Simulation summary

Experiment gives AlTaO4 (alumotantite, Pbcn) a density of 7.47 g/cm³. According to PBE, aluminum tantalate (AlTaO<sub>4</sub>) (P-4m2) has a ρ of 7.494 g cm⁻³, a mean nearest-neighbour distance of 1.913 Å, a lattice parameter a of 3.405 Å, a c lattice constant of 5.199 Å and a mean Al-site bond distance (CN = 4) of 1.915 Å.

At the LDA level, TaNiAl<sub>2</sub> (I-4m2) shows a density of states within about 0.2 eV of the Fermi energy of 0.751 states/eV per atom and a mean Fermi speed of 3.194 10⁵ m/s.

According to PBEsol, MgZn2Te3 (Cm) has a softest optical mode frequency at q = 0 (negative if unstable) of 36.71 cm⁻¹.

According to PBE+U, MnZrO<sub>3</sub> (R-3) has a maximum spin magnetic moment on a single atom of 4.634 Bohr magnetons.

At the PBE level, Fe<sub>3</sub>AlO<sub>6</sub> (R3) (+1.6% [0001] uniaxial strain, lateral dimensions fixed) shows a mean nearest-neighbour distance of 1.920 Å, a minimum first-shell coordination distance d<sub>min</sub> of Al of 1.894 Å and a longest Al–neighbour distance in the first coordination sphere of 1.990 Å.

According to LAK, Cd<sub>4</sub>SnSeTe<sub>4</sub> (P4mm) (keeping the Pb<sub>4</sub>SnSeTe<sub>4</sub> lattice) has a theoretical band gap of 0.00 eV.

In experiments on NiSi (Pnma), the formation enthalpy is -0.447 eV/atom (298 K). At the PET-OMat-S (machine-learned potential) level, nickel monosilicide (NiSi) (P6<sub>3</sub>/mmc) (wurtzite input cell) shows an enthalpy of formation of -0.04 eV per atom.

According to PET-MAD-S 1.6 (machine-learned potential), Al<sub>3</sub>AsSb<sub>2</sub> (Imm2) (remark: without LO-TO splitting) has a highest optical phonon frequency at Γ of 337 cm⁻¹.

According to LAK, Mo<sub>2</sub>IrCu (Pmm2) (remark: doubtful: it includes the strain energy of another functional's geometry) has an enthalpy of formation of -0.03 eV per atom.

At the PBEsol level, K<sub>3</sub>TaNb<sub>2</sub>O<sub>9</sub> (Cm) shows an enthalpy of formation of -2.68 eV per atom.

In the lab, ZrVF6 (Fm-3m) shows a = 8.121 Å (diffraction). According to r2SCAN, ZrVF<sub>6</sub> (Fm-3m) has a lattice parameter a of 8.147 Å, a ρ of 3.147 g cm⁻³ and a mean nearest-neighbour distance of 2.023 Å.

In the lab, GaSb (zincblende, F-43m) shows a shear modulus of 35.4 GPa (isotropic polycrystal average) and a Young's modulus of 88 GPa (isotropic polycrystal average). According to PBEsol, wurtzite GaSb (P63mc) has a G<sub>VRH</sub> of 30.08 GPa, an E<sub>Hill</sub> of 75.41 GPa, an elastic constant C<sub>11</sub> of 95.97 GPa, an elastic constant C<sub>12</sub> of 33.46 GPa, an elastic constant C<sub>13</sub> of 22.75 GPa and an elastic constant C<sub>33</sub> of 108.9 GPa.

In the lab, BiI3 (trigonal BiI3-type (hR24), R-3) shows a bulk modulus of 11.7 GPa (high-pressure powder XRD). At the PET-OMAD-S+D3(BJ) (machine-learned potential) level, bismuth triiodide (BiI<sub>3</sub>) (P-31m) shows a bulk elastic modulus of 17 GPa.

At the r2SCAN level, a two-dimensional crystal of titanium dibromide (TiBr<sub>2</sub>) shows an ionization potential of 4.60 eV.

According to PBE, Ta<sub>3</sub>SnO<sub>6</sub> (P6<sub>3</sub>/mcm) (remark: doubtful) has a density of states within about 0.4 eV of the Fermi energy of 0.231 states/eV per atom.

At the PBE level, Cs<sub>2</sub>Ge<sub>2</sub>Br<sub>3</sub>I<sub>3</sub> (Pmmm) shows a longest Br–neighbour distance in the first coordination sphere of 2.934 Å.

According to r2SCAN, Ca<sub>3</sub>ScMnO<sub>6</sub> (C2/c) has a total magnetic moment per atom of 0.36 μB/atom.

At the PBEsol level, orthorhombic CrVO4 (Cmcm) (+0.8% biaxial strain in the (010) plane) (remark: not the ground state) shows an electron effective mass m* of 0.97 m0.

At the PBE level, Pb<sub>2</sub>SbVO<sub>6</sub> (Amm2) shows a theoretical band gap of 0.00 eV.

According to PBE+D3, InAlPAs (P3m1) has a V/N of 24.5 Å³/atom.

At the r2SCAN level, Na<sub>3</sub>AgNiO<sub>3</sub> (Cc) shows a theoretical k-mesh bandgap (can be wider than the actual bandgap, values under 0.1 eV given as 0) of 0.65 eV.

Experimentally, PbS (Fm-3m) has a density of 7.6 g/cm³ (galena) and a = 5.92 Å (galena). At the r2SCAN level, galena (lead sulfide) shows a ρ of 7.455 g cm⁻³, a mean nearest-neighbour distance of 2.987 Å, a lattice parameter a of 5.974 Å and a mean Pb-site bond distance (CN = 6) of 2.987 Å.

According to MACE-MPA-0 (machine-learned potential), HfSiC<sub>2</sub> (P6<sub>3</sub>mc) (remark: doubtful: it relaxed to a cell whose proportions differ from the given one's by over 8%) has a V/N of 13.0 Å³/atom.

Experimentally, unstrained AlOCl (Pmmn) has a volume of 16.71 Å³/atom (diffraction). According to PBE+D3(BJ), AlOCl (Pmmn) (-2% uniaxial strain along [100]) has a V/N of 14.8 Å³/atom.

When unstrained ScAs (Fm-3m) is measured, the band gap is 0 eV (metallic, no gap). According to LDA, scandium arsenide (ScAs) (Fm-3m) (keeping the ScP lattice) has a theoretical band gap of 0.00 eV.

According to PBE, IrAl (P3m1) (-2% biaxial strain in the (0001) plane) has a strain perpendicular to the (0001) plane of 1.266 %.

At the PBE level, Mg<sub>4</sub>ReN<sub>4</sub> (P-43m) shows a density of states within about 0.2 eV of the Fermi energy of 0.433 states/eV per atom, a spin polarization P close to the Fermi level of 33.36 % and a maximum spin magnetic moment on a single atom of 1.567 Bohr magnetons.

In the lab, unstrained BaTiO3 (Pm-3m) shows a band gap of 3.41 eV (thermal gap from high-temperature equilibrium conductivity (above 600 C), conductivity minimum vs PO2). According to GW (G₀W₀@PBE), BaTiO3 (Pm-3m) (on the lattice of PbTiO3) has a theoretical min. direct gap of 3.284 eV.

At the revPBE level, a two-dimensional crystal of CuCoSeTe (keeping the FeCoSeTe lattice) (remark: doubtful) shows a vacuum work function of 4.52 eV.

According to MACE-MPA-0 (machine-learned potential), ilmenite potassium metaantimonate has an enthalpy of formation of -1.79 eV per atom.

At the optB88-vdW level, AsGa2BN4 (Pm) shows a theoretical min. direct gap of 1.673 eV.

At the LDA level, InAl<sub>2</sub>Sb<sub>3</sub> (I-4m2) shows a bulk elastic modulus of 53 GPa.